DFT results

With LDA, we obtain for a freestanding sheet of ZrSSe (remark: doubtful) an ionization energy of 5.86 eV. With optB88-vdW, we obtain for a freestanding sheet of GeBi2Te4 (isotropic in-plane strain of +0.8%) a theoretical smallest direct gap of 0.622 eV. Calculations on trigonal Te (P3121, #152) ((0001) in-plane biaxial strain of -2%) with PBE+D3(BJ) yield a unit cell dimension a of 4.216 angstrom, a c lattice constant of 6.043 angstrom, a density ρ of 6.834 g cm⁻³ and a strain perpendicular to the (0001) plane of 1.546 %. In the lab, unstrained Te (A8, P3121) shows a = 4.45 Å (293 K). In the lab, unstrained Te (metallic, P3121) shows a density of 6.25 g/cm³ (293 K). Calculations on TiTa2WAl8 (Imm2) with PBE yield an electronic DOS in a window of about ±0.4 eV centered on the Fermi energy of 0.511 states/eV per atom. Calculations on NiFe (C2/m, #12) ((001) in-plane biaxial strain of -0.75%) with PBEsol yield a V/N of 10.7 Å3/atom. When unstrained NiFe (P4/mmm) is measured, the volume is 11.49 Å³/atom (diffraction). With PET-OMat-S (machine-learned potential), we obtain for FeCo6Ni (Pm, #6) a V/N of 11.0 Å3/atom. Calculations on h-ScN (P63/mmc) with LDA (VWN) yield a theoretical smallest direct gap of 1.002 eV. As measured, ScN (rock-salt, Fm-3m) has a smallest direct gap of 2.1 eV. Calculations on InGa2Al2Sb5 (Cm, #8) ((010) in-plane biaxial strain of +1.6%) with PET-OMAD-S (machine-learned potential) yield a V/N of 30.6 Å3/atom.